Computed values

According to r2SCAN meta-GGA, V₂Sn [No. 139] (+2% biaxial strain in the (100) plane) has a lattice constant c of 9.056 Å, a calculated density of 7.630 g/cm3, a mean distance to the closest neighbouring atom of 2.652 Å, a distance from tin to the closest atom in its first coordination shell of 2.827 Å, a maximum first-shell Sn–neighbour separation r_max of 2.863 Å and a relative change in the (100) interplanar spacing of -1.806 %. Measurements on unstrained Al2O3 (R-3c) find a density of 3.96 g/cm³ (ceramic, sintered). At the HSE06 hybrid DFT level, Al2O3 [R3m] (-1.2% biaxial strain in the (10-10) plane) shows a lattice constant c of 17.11 Å, a calculated density of 3.812 g/cm3, a mean distance to the closest neighbouring atom of 1.850 Å, a distance from oxygen to the closest atom in its first coordination shell of 1.731 Å, a maximum first-shell O–neighbour separation r_max of 2.005 Å and a relative change in the (101̄0) interplanar spacing of 1.042 %. According to r2SCAN meta-GGA, YRh₂NiB [No. 123] (-1% uniaxial strain along [100]) has a lattice constant c of 3.983 Å, a calculated density of 8.756 g/cm3, a mean distance to the closest neighbouring atom of 2.204 Å, a distance from yttrium to the closest atom in its first coordination shell of 2.872 Å, a maximum first-shell Y–neighbour separation r_max of 2.945 Å and an average transverse strain of 0.263 %. As measured, unstrained WCo3 (P63/mmc) has a = 5.12, c = 4.116 Å (quoted from experiment). According to r2SCAN meta-GGA, D019 WCo₃ (+1.5% biaxial strain in the (10-10) plane) has a lattice constant c of 4.171 Å, a calculated density of 12.92 g/cm3, a mean distance to the closest neighbouring atom of 2.479 Å, a distance from tungsten to the closest atom in its first coordination shell of 2.516 Å, a maximum first-shell W–neighbour separation r_max of 2.565 Å and a relative change in the (101̄0) interplanar spacing of -0.972 %. In the lab, unstrained Al4C3 (D7_1 type, R-3m) shows a = 3.33, c = 24.98 Å. In the lab, unstrained Al4C3 (hexagonal, R-3m) shows a density of 2.95 g/cm³ (298 K). According to r2SCAN meta-GGA, rhombohedral aluminum carbide [No. 166] (-1.5% uniaxial strain along [1-100]) has a lattice constant c of 24.96 Å, a calculated density of 3.014 g/cm3, a mean distance to the closest neighbouring atom of 1.953 Å, a distance from carbon to the closest atom in its first coordination shell of 1.914 Å, a maximum first-shell C–neighbour separation r_max of 2.172 Å and an average transverse strain of 0.326 %. According to r2SCAN meta-GGA, ordered Ga₀.₂Al₀.₈P [No. 82] (+0.5% biaxial strain in the (110) plane) has a lattice constant c of 5.501 Å, a calculated density of 2.676 g/cm3, a mean distance to the closest neighbouring atom of 2.373 Å, a distance from phosphorus to the closest atom in its first coordination shell of 2.372 Å, a maximum first-shell P–neighbour separation r_max of 2.378 Å and a relative change in the (110) interplanar spacing of -0.377 %. At the r2SCAN meta-GGA level, InAlO₃ [No. 160] (-3.6% biaxial strain in the (11-20) plane) shows a lattice constant c of 17.30 Å, a calculated density of 5.990 g/cm3, a mean distance to the closest neighbouring atom of 1.889 Å, a distance from oxygen to the closest atom in its first coordination shell of 1.826 Å, a maximum first-shell O–neighbour separation r_max of 1.890 Å and a relative change in the (112̄0) interplanar spacing of 3.960 %. According to HSE06 hybrid DFT, ordered Na₀.₅Li₁.₅BF₅ [No. 12] (+1% biaxial strain in the (001) plane) (remark: doubtful: two programs disagree under PBEsol) has a lattice constant c of 5.546 Å. At the r2SCAN meta-GGA level, AlCu [No. 191] (remark: doubtful: the k-mesh, or the interpolation on it, may be too coarse) shows a lattice constant c of 4.137 Å. Experiment gives unstrained CuO (monoclinic, C2/c) a density of 6.4 g/cm³ (298 K). According to r2SCAN meta-GGA, CuO [P42/mmc] (-0.8% uniaxial strain along [100]) has a lattice constant c of 5.134 Å, a calculated density of 6.178 g/cm3, a mean distance to the closest neighbouring atom of 1.929 Å, a distance from copper to the closest atom in its first coordination shell of 1.928 Å, a maximum first-shell Cu–neighbour separation r_max of 1.935 Å and an average transverse strain of 0.201 %. Experimentally, unstrained SiC (4H, P63mc) has a = 3.073, c = 10.053 Å (300 K, X-ray diffraction) and a density of 3.21 g/cm³. At the r2SCAN meta-GGA level, 4H-SiC [P63mc] (+0.5% biaxial strain in the (10-10) plane) shows a lattice constant c of 10.12 Å, a calculated density of 3.197 g/cm3, a mean distance to the closest neighbouring atom of 1.886 Å, a distance from carbon to the closest atom in its first coordination shell of 1.885 Å, a maximum first-shell C–neighbour separation r_max of 1.902 Å and a relative change in the (101̄0) interplanar spacing of -0.145 %. At the r2SCAN meta-GGA level, IrCo2Ga3 [P4/mmm] (remark: doubtful: two programs disagree under PBEsol) shows a lattice constant c of 8.758 Å. According to r²SCAN+D3(BJ), H₂As₂ZrO₆ [No. 147] (remark: doubtful) has a lattice constant c of 5.600 Å. According to r2SCAN meta-GGA, Tl₂PdO₂ [No. 36] (remark: doubtful) has a lattice constant c of 12.14 Å. In the lab, InP (P63mc) shows a = 4.142, c = 6.801 Å (nanostructure, X-ray diffraction). In the lab, unstrained InP (cubic -43m, F-43m) shows a density of 4.787 g/cm³. According to r2SCAN meta-GGA, wurtzite indium phosphide (-4.5% biaxial strain in the (10-10) plane) has a lattice constant c of 6.535 Å, a calculated density of 4.978 g/cm3, a mean distance to the closest neighbouring atom of 2.500 Å, a distance from indium to the closest atom in its first coordination shell of 2.500 Å, a maximum first-shell In–neighbour separation r_max of 2.538 Å and a relative change in the (101̄0) interplanar spacing of 3.583 %. According to r2SCAN meta-GGA, MgCdZnS3 [R3m] (-2% uniaxial strain along [11-20]) has a lattice constant c of 29.59 Å, a calculated density of 3.696 g/cm3, a mean distance to the closest neighbouring atom of 2.404 Å, a distance from cadmium to the closest atom in its first coordination shell of 2.503 Å, a maximum first-shell Cd–neighbour separation r_max of 2.534 Å and an average transverse strain of 0.639 %.